First-principles data

We ran HSE06@PBE on Ru4Ge3C (R3) (uniaxial [0001] strain of +1.5%) (remark: doubtful: the step to a band edge, which was taken from another method's bands, may not hold here) and found that its calculated band gap is 0.41 eV.

When Ba2CaWO6 (I4/m) is calculated with HSE06@PBE, the calculated band gap is 4.73 eV. In the lab, it shows an optical gap of 3.6 eV (at room temperature, from the onset of optical absorption).

We ran DFT (PBEsol) on a sheet of Bi2SeTe2 and found that its mean in-plane Young's modulus of the sheet is 53.68 N/m.

When PbSiGe6 (Amm2) (uniaxial [010] strain of -1.6%) is calculated with DFT (PBEsol), the energy relative to the unstrained cell is 1.866 meV/atom and the uniaxial stress, positive in tension is -1.587 GPa.

We ran DFT (PBEsol) on alpha-Ca and found that its density of states within about 0.2 eV of the Fermi level is 1.249 states/eV per atom, its mean Fermi velocity is 3.600 10⁵ m/s, its shear modulus (Hill average) is 8.36 GPa, its Young's modulus (Hill average) is 21.74 GPa, its elastic constant C11 is 23.15 GPa and its elastic constant C12 is 15.73 GPa. When it is measured, the shear modulus is 7.38 GPa, the Young's modulus is 20 GPa (fcc), the C11 is 22.8 GPa (single crystal) and the C12 is 18 GPa.

When MoPt9 (P-6m2) is calculated with GFN1-xTB (tight binding), the volume is 17.6 Å³ per atom.

We ran DFT (PBEsol) on Pb3ZrTi2O9 (P4mm) and found that its lattice constant a is 3.953 Å, its lattice constant c is 12.59 Å, its density is 8.037 g/cm³ and its mean distance to the nearest neighbour is 2.044 Å.

When Cs2CdPbBr6 (Fm-3m) (+2% equibiaxial strain in (001)) is calculated with PET-OMat-S (machine-learned potential), the energy relative to the unstrained cell is 3.923 meV/atom and the mean in-plane stress, positive in tension is 0.760 GPa.